DFT results

diamond (C), (001)-plane biaxial strain: -1% by DFT (r2SCAN) → hole eff. mass (directional harmonic avg.) 0.313 m_e; vs experiment: C (diamond, Fd-3m): hole mass = 1.1 m_e (single crystal, effective mass from Hall data, natural p-type, Hall measurements)
MnFe2Pd3Ni6 in Pm by MACE-MPA-0 (machine-learned potential) → Hill shear modulus 82.61 GPa, E<sub>VRH</sub> 214.9 GPa
IrPtGeSi in Pm by DFT-PBE → cell parameter a 5.527 Å, b-axis length 3.634 Å, lattice constant c 6.221 Å, density 12.97 g/cm^3, mean nearest-neighbour (NN) spacing 2.444 Å, ∠(a, c) of the conventional cell 90.15 degrees
YBCO (YBa2Cu3O7), -3% biaxial strain in the (010) plane by r²SCAN+rVV10 → electronic density of states near the Fermi level (within about 0.4 eV) 0.265 states/eV per atom
wurtzite Si<sub>0.5</sub>Ge<sub>0.5</sub> by DFT (r2SCAN) → ΔE (vs. P3m1 phase) 8.95 meV/atom
Sr<sub>2</sub>Mn<sub>2</sub>ZnSn<sub>3</sub> in I4mm, No. 107 by SevenNet-0 (machine-learned potential) → bulk elastic modulus 27 GPa
Cd<sub>2</sub>SnGeAs<sub>4</sub> in I-4, No. 82 by DFT-PBEsol → average volume per atom 26.5 Å3/atom
ZrGeO<sub>4</sub> in P-4m2, No. 115, pressurized to 6 GPa by GLLB-SC (remark: doubtful) → hole eff. mass (directional harmonic avg.) 2.093 m_e
rutile HfO<sub>2</sub> by DFT-PBE (remark: without LO-TO splitting) → maximum zone-center phonon frequency (no LO-TO splitting) 777 cm⁻¹; vs experiment: HfO2 (monoclinic, P21/c): highest zone-centre phonon = 774 cm⁻¹ (highest Raman-active mode, Raman spectroscopy)
cubic Na<sub>3</sub>PSe<sub>4</sub> by DFT-PBEsol → double refraction (n<sub>e</sub> − n<sub>o</sub>) 0.000
CdSe, ultrathin sheet by HSEsol → calculated direct band gap 2.111 eV
SnGe2Si3N8 in Pm, +2% uniaxial strain along [001], other dimensions held by DFT-PBE → static relative permittivity 10.2
rutile-type ZnF<sub>2</sub>, +3% strain along [001], no Poisson relaxation by DFT-PBE (remark: without LO-TO splitting) → maximum zone-center phonon frequency (no LO-TO splitting) 465 cm⁻¹; vs experiment: unstrained ZnF2 (rutile, P42/mnm): highest zone-centre phonon = 522 cm⁻¹ (B2g Raman)
MnFeCo<sub>3</sub>Ni<sub>3</sub> in P4mm, No. 99, (001)-plane biaxial strain: +2.25% by MEAM (force field) → strain energy per atom 8.347 meV/atom, mean in-plane stress (negative in compression) 5.106 GPa
Mo<sub>4</sub>CP<sub>2</sub> in P-62m, No. 189, at the lattice parameters of V<sub>4</sub>CP<sub>2</sub> by SCAN → electronic density of states near the Fermi level (within about 0.4 eV) 0.546 states/eV per atom
NbMoSe<sub>4</sub> in P2<sub>1</sub>/m, No. 11 by PBE+D3(BJ) → avg. NN distance at the Nb site (8 neighbors) 2.776 Å
Se in P3<sub>1</sub>21, No. 152, +1% [11-20] uniaxial strain by PBE+D3(BJ) → average strain perpendicular to the loading direction -0.229 %
TiO<sub>2</sub> in P3<sub>2</sub>21, No. 154, at the lattice parameters of SnO<sub>2</sub> by DFT-PBEsol → static relative permittivity 8.6; vs experiment: unstrained TiO2 (rutile, P42/mnm): static permittivity = 100 (298 K)
In<sub>2</sub>BAlN<sub>4</sub> in Cm, No. 8 by SevenNet-l3i5 (machine-learned potential) → enthalpy of formation -0.27 eV atom⁻¹
FeSi-type RuSi in P2<sub>1</sub>3, No. 198 by DFT-PBE → calculated direct band gap 0.327 eV; vs experiment: band gap = 0.31 eV (activated resistivity)
CaF2-type PtGa<sub>2</sub> by DFT-PBE → calculated E<sub>gap</sub> 0.00 eV; vs experiment: band gap = 0 eV (CaF2 type, a metal, no gap)
ordered RbCl<sub>0.75</sub>Br<sub>0.25</sub> in Pmmm, No. 47, at the lattice parameters of Cs<sub>4</sub>Cl<sub>3</sub>Br by DFT (LDA) → mean nearest-neighbour (NN) spacing 3.431 Å, average distance from the Rb site to its first coordination shell 3.630 Å
wolframite-type ScTaO<sub>4</sub> by DFT-PBE → avg. NN distance at the Sc site (8 neighbors) 2.413 Å
WMo3N4 in P3m1, +1.6% biaxial strain in the (0001) plane, other dimensions held by PET-OMat-S (machine-learned potential) → strain energy per atom 12.93 meV/atom, mean in-plane stress (negative in compression) 12.27 GPa
TaNbMo<sub>2</sub>S<sub>8</sub> in Imm2, No. 44, (010)-plane biaxial strain: -1% by PBE+D3(BJ) → cell parameter a 3.192 Å, b-axis length 24.03 Å, lattice constant c 5.535 Å, density 5.651 g/cm^3, mean nearest-neighbour (NN) spacing 2.424 Å, shortest center-to-vertex distance in the Ta coordination polyhedron 2.438 Å
Ba<sub>2</sub>LaNbS<sub>6</sub> in C2/m, No. 12, (001) in-plane biaxial strain of +1.6%, no out-of-plane cell relaxation by WC → hole eff. mass (directional harmonic avg.) 1.289 m_e
CoCu<sub>2</sub>Al in Immm, No. 71 by PET-OMat-S (machine-learned potential) → enthalpy of formation -0.13 eV atom⁻¹
Ga<sub>6</sub>PN<sub>5</sub> in P31m, No. 157, (0001)-plane biaxial strain: +1% by MACE-MPA-0 (machine-learned potential) → average volume per atom 13.2 Å3/atom
Zr<sub>2</sub>VRu<sub>3</sub>Si<sub>3</sub> in Amm2, No. 38, +5.4% shear deformation between [100] and [010] by DFT-PBE → electronic density of states near the Fermi level (within about 0.2 eV) 0.622 states/eV per atom, spin polarization P close to the Fermi level 21.80 %, strain energy per atom 16.89 meV/atom, shear component of the stress tensor 6.545 GPa
TiReFeIr in P4mm, No. 99, at the lattice parameters of TiReFeCo by DFT (LDA) → electronic density of states near the Fermi level (within about 0.2 eV) 1.024 states/eV per atom, Fermi velocity averaged over the Fermi surface 2.445 10⁵ m/s, spin polarization P close to the Fermi level -10.23 %, maximum local spin moment 1.187 μ_B
Co<sub>5</sub>CuSn<sub>2</sub> in Pmm2, No. 25 by DFT-PBE → electronic density of states near the Fermi level (within about 0.2 eV) 1.442 states/eV per atom, spin polarization P close to the Fermi level -64.77 %, maximum local spin moment 1.142 μ_B
Au3AsS3 in R3c, on the lattice of Ag3AsS3 by DFT-PBEsol (remark: without LO-TO splitting) → maximum zone-center phonon frequency (no LO-TO splitting) 365 cm⁻¹